Computed values

LaAu2ZnAl2 in P-3m1, on the lattice of LaAu2ZnGa2
functional: r2SCAN meta-GGA
intrinsic resistivity at 300 K: 34.1 μΩ-cm

intermetallic YNiAg in Cmcm, at the lattice parameters of YPtAg
functional: DFT (PBEsol)
intrinsic resistivity at 300 K: 22.3 μΩ-cm

nickel disilicide in Fm-3m, uniaxial strain ε = +2% along [110]
functional: r2SCAN meta-GGA
intrinsic resistivity at 300 K: 11.6 μΩ-cm
observed: unstrained NiSi2 (Fm-3m): resistivity 50 μΩ cm (295 K)

rutile-type iridium(IV) oxide, uniaxial strain ε = -2% along [110]
functional: r2SCAN meta-GGA
intrinsic resistivity at 300 K: 8.3 μΩ-cm
observed: unstrained IrO2 (rutile, P42/mnm): resistivity 49 μΩ cm (300 K)

intermetallic W2IrCu in I4/mmm
functional: DFT (PBEsol)
remark: doubtful
intrinsic resistivity at 300 K: 72.7 μΩ-cm

tantalum zirconium vanadium nitride (Ta2Zr3VN6) in P-6m2
functional: r2SCAN meta-GGA
intrinsic resistivity at 300 K: 86.2 μΩ-cm

tantalum niobium titanium nitride (TaNb2TiN4) in P3m1
functional: DFT (PBEsol)
intrinsic resistivity at 300 K: 34.5 μΩ-cm

Ta5MoN6 in Imm2
functional: DFT (PBEsol)
intrinsic resistivity at 300 K: 20.5 μΩ-cm